Simulation summary

At the DD-r²SCANH level, tetragonal zircon BiVO4 in I41/amd shows a calculated minimum direct energy gap of 4.238 eV. At the r²SCAN level, SrMg<sub>5</sub>P<sub>4</sub> in P-3m1 ([11-20], [0001] shear strain component = +0.75%) shows a calculated minimum direct energy gap of 2.382 eV. At the HSE12s level, YNbSe4 in I41/a shows a calculated minimum direct energy gap of 1.113 eV. According to MN12-SX, BeCdHgTe<sub>3</sub> in Cm has a calculated minimum direct energy gap of 1.490 eV and a directionally averaged hole effective mass (harmonic mean) of 0.248 m_0. At the r²SCAN level, molybdic anhydride in Cmcm (under uniaxial strain of -1% in the [100] direction) shows a calculated minimum direct energy gap of 1.242 eV. When MoO3 (orthorhombic alpha-MoO3, Pnma) is measured, the smallest direct gap is 3.2 eV (nanostructure, diffuse reflectance spectroscopy). According to HSE06, a two-dimensional crystal of argentous fluoride (under an in-plane biaxial strain of -1%) has a calculated minimum direct energy gap of 2.992 eV. According to HSE06, SrN<sub>6</sub> in P2<sub>1</sub>/m (under uniaxial strain of +1.5% in the [100] direction) has a calculated minimum direct energy gap of 5.200 eV and a median optical transition energy of 7.124 eV. According to rVV10, C<sub>10</sub>H<sub>18</sub>Br<sub>2</sub>N<sub>4</sub>S<sub>2</sub>Sn in P-1 has a calculated minimum direct energy gap of 3.182 eV. According to r²SCAN0, In<sub>3</sub>Ga<sub>3</sub>PAs<sub>5</sub> in R3 (+1% [0001] uniaxial strain, lateral dimensions fixed) has a calculated minimum direct energy gap of 1.348 eV. At the WC level, Pb2Mg2SSe3 in P4mm shows a calculated minimum direct energy gap of 0.976 eV. According to HSE06, CaB<sub>2</sub>O<sub>3</sub>F<sub>2</sub> in P31m (in the unit cell of SrB<sub>2</sub>O<sub>3</sub>F<sub>2</sub>) has a calculated minimum direct energy gap of 8.249 eV, a single-crystal elastic constant C11 of 193.3 GPa, a single-crystal elastic constant C12 of 55.45 GPa, a single-crystal elastic constant C13 of -13.55 GPa, a single-crystal elastic constant C33 of 97.28 GPa and a single-crystal elastic constant C44 of -38.31 GPa. At the HSE06 level, Hf<sub>2</sub>ZrSnO<sub>8</sub> in I-42m shows a calculated minimum direct energy gap of 5.512 eV.